1. defect chalcopyrite CdAl2Te4 in #82: GLLB-SC computed E_g 2.85 eV
2. stannite Cu2CdSnTe4, -1.2% (110) biaxial strain: HSE06 computed E_g 0.61 eV
3. Co1 K2 Te2 in #72, non-spin-polarized: r2SCAN computed E_g 0.00 eV
4. wolframite-type NiMoO4 in P2/c, spins up-up-down: N12-SX computed E_g 2.50 eV [lab value: NiMoO4 (P2/c): band gap 1.7 eV (polycrystal, 295 K, optical reflectance edge)]
5. Mn7 Pd9 in #139: LDA computed E_g 0.00 eV
6. ordered MgS0.2Se0.2Te0.6 in #160, under uniaxial strain of +1.2% in the [1-100] direction: PBEsol computed E_g 1.54 eV
7. ZrGeO4 in Cm, on the lattice of TiGeO4: GW (G₀W₀@PBEsol) computed E_g 5.48 eV
8. Rb4WO5 in I4, on the lattice of Cs4WO5: HSE06 computed E_g 3.45 eV
9. LiAlW2O8 in P-3m1: HSE06 computed E_g 6.16 eV
10. scheelite-type zirconium silicate: HSE06 computed E_g 6.05 eV [lab value: ZrSiO4 (I41/amd): band gap 7.1 eV (estimate from synchrotron-excited luminescence spectra)]
11. Cd1 O3 Sn2 in #11: HSE06 computed E_g 0.43 eV
12. As1 C1 Cr4 Mg2 in #164: r2SCAN computed E_g 0.00 eV
13. Se1 Sn4 Te4 Zn1 in #160, keeping the Pb4ZnSeTe4 lattice: r2SCAN (remark: doubtful: this method may have relaxed the cell to another structure than the given one) computed E_g 0.46 eV
14. Mg3 S3 Sn2 Te2 in #160: HSE06 computed E_g 0.73 eV
15. Au3 Ni4 in #139, non-spin-polarized: HSE06 computed E_g 0.00 eV
16. Ag1 Al1 In1 Li1 S4 in #82, +0.75% shear, axes [001] and [100]: r2SCAN computed E_g 2.31 eV